1. Li₂TlGaTe₄ (I4̄): optB88-vdW (remark: doubtful: it includes the strain energy of another functional's geometry) E_form -0.5 eV/atom
2. LiCuInAlTe4 (I-4): PET-MAD-S 1.6+D3(BJ) (machine-learned potential) E_form -0.6 eV/atom
3. LaPdP (P63/mmc): AM05 E_form -1.3 eV/atom
4. Co₂MnAl (P4/mmm): RPA@PBEsol (remark: doubtful: it includes the strain energy of another functional's geometry) E_form -0.3 eV/atom [measured: Co2MnAl (alloy, Pm-3m): formation enthalpy -110.4 kJ/mol (298 K, high-temperature direct synthesis calorimetry)]
5. K₃AuC₄N₄ (R3c): r2SCAN+SOC E_form -0.3 eV/atom
6. WMo₂Pt (Ama2): DFT (r2SCAN) E_form -0.1 eV/atom
7. Hf3Te (Pm-3m): r2SCAN+SOC E_form -0.2 eV/atom
8. Ti3NbAl4 (Pm): DFT (r2SCAN) E_form -0.4 eV/atom
9. Pd₅PtCu₂ (I4/mmm): r2SCAN+SOC E_form -0.1 eV/atom
10. Ca₂GeI₆ (R3̄m): DFT (LDA) E_form -1.6 eV/atom
11. Cd₆ZnSe₇ (R3m): hybrid DFT (HSE06) E_form -0.8 eV/atom
12. RbTlHfF₆ (P312): PET-MAD-S 1.6 (machine-learned potential) E_form -3.4 eV/atom
13. Cd₃MgSe₄ (I4̄2m): DFT (r2SCAN) E_form -0.9 eV/atom
14. Hf₂ZnGa₃ (R3̄m): r2SCAN+SOC E_form -0.4 eV/atom
15. Ti₂HfZn₃ (P4/mmm): DFT (r2SCAN) E_form -0.2 eV/atom
16. RuIr₂Si₂ (P3̄m1): r2SCAN+rVV10 E_form -0.6 eV/atom
17. CsLaO2 (P63/mmc): DFT-PBEsol E_form -2.6 eV/atom
18. TaW₂MoP₄ (P6̄m2): r2SCAN+SOC E_form -0.6 eV/atom
19. Zr₄Rh₄Bi₃Sb (P4̄3m): DFT (r2SCAN) E_form -0.9 eV/atom
20. ZnBiI (Cmcm): rVV10 E_form -0.4 eV/atom
21. In2Pd3Zn (P4/mmm): DFT (r2SCAN) E_form -0.6 eV/atom
22. MgSnSe₃ (R3̄): PET-OMat-S (machine-learned potential) E_form -0.6 eV/atom
23. Cs₃Rb₃Au₄I₂ (C2/m): r2SCAN+D3(BJ)-ATM+SOC E_form -0.7 eV/atom
24. In₂Te (Cmcm): DFT-PBEsol E_form -0.2 eV/atom [measured: In2Te (orthorhombic, Pnnm): formation enthalpy -79.9 kJ/mol (298 K)]